At the DFT (PBEsol) level, Mn$_{2}$YGeSi(100) surface in I4mm, tetragonal (3.9 Å thick) shows a surface energy of 2.08 J/m².

According to r2SCAN+rVV10, NiPtF$_{2}$(11-20) surface in R-3m, rhombohedral (7.0 Å thick) has a net moment of 0.70 μB per atom.

According to HSE06 hybrid DFT, Ga$_{3}$In$_{2}$AsSb$_{4}$(11-20) surface in R3m, rhombohedral (4.4 Å thick) has a calculated smallest direct gap of 1.955 eV.

At the r2SCAN meta-GGA level, Rh$_{3}$CoSb$_{8}$ in P1, triclinic shows a volume of 21.6 Å³ per atom.

At the DFT (PBEsol) level, ZnCdSSe(100) surface in Pmn2$_{1}$, orthorhombic (6.1 Å thick) shows an ionization potential of 5.96 eV.

According to optB86b-vdW, neutral Ca on the Ba site in Ca$_{2}$Ba$_{2}$As$_{2}$O in I4/mmm, tetragonal (35-atom host supercell, chemical potentials taken from the elemental phases) (remark: doubtful: it includes the strain energy of another functional's geometry) has a defect formation energy of 0.24 eV.

At the r2SCAN meta-GGA level, Zn$_{6}$Ti(0001) surface in R-3m, rhombohedral (13.8 Å thick) shows a density of states within about 0.2 eV of the Fermi level of 0.471 states/eV per atom.

According to DFT (PBEsol), Cu replacing Ag in AgYS$_{2}$ in P2/m, monoclinic (1 of 8 replaced) has a lattice constant a of 6.419 Å, a lattice constant b of 3.985 Å, a lattice constant c of 6.866 Å, a mean distance from the doped site to its 5 nearest neighbours of 2.490 Å and a change in volume per atom of -1.573 %.

At the HSE06 hybrid DFT level, a two-dimensional (2D) nanosheet of ZrTl$_{2}$Br$_{6}$ in R-3, rhombohedral (3L) shows an electron affinity of 3.70 eV.

At the r2SCAN meta-GGA level, AuNa$_{5}$Br$_{4}$ in C2/m, monoclinic shows a mean electron mass of 0.67 electron masses.

According to r2SCAN+D3(BJ)-ATM, the neutral Ca self-interstitial in CdCa$_{2}$I$_{6}$ in P-31m, trigonal (27 atoms per supercell) (remark: doubtful: the moment doesn't fit the electron count, so bands are partly filled on this k-mesh) has a calculated widest gap near the Fermi level of 2.486 eV and a calculated gap between filled and empty levels of 0.000 eV.

According to optB86b-vdW, Ti substituting for Ge in Hf3Ge2 in P4/mbm (1 in 12) has a density of states within about 0.4 eV of the Fermi level of 0.685 states/eV per atom.

According to SOGGA, Ti substituting for Sn in IrSn in P-3m1 (1 in 18) (remark: doubtful: it includes the strain energy of another functional's geometry) has a substitution energy of 0.07 eV.

According to r2SCAN meta-GGA, GaIrY in Pnma, orthorhombic has a lattice constant a of 6.832 Å, a lattice constant b of 4.316 Å and a lattice constant c of 7.710 Å.

At the PET-OMat-S (machine-learned potential) level, the (0001) surface of Co2Ni3 in R-3m (10.0 Å film) shows a surface energy of 1.89 J/m².

According to r2SCAN meta-GGA, OsTe2 in Pnnm has a volume of 23.2 Å³ per atom. Experiment gives OsTe2 (Pa-3) a volume of 21.81 Å³/atom (diffraction).